- AuCa2ClO2 (R-3m, no. 166): DFT-PBEsol atomic volume 18.5 Å³ per atom
- CSi2Ti2V2 (Cm, no. 8): DFT-PBEsol atomic volume 13.0 Å³ per atom
- NiScSn (Pnma, no. 62): DFT-PBEsol atomic volume 17.6 Å³ per atom [experimental value: volume 18.03 Å³/atom (diffraction)]
- Hg3MgO2S2 (C2, no. 5): MACE-MPA-0+D3(BJ) (machine-learned potential) atomic volume 20.0 Å³ per atom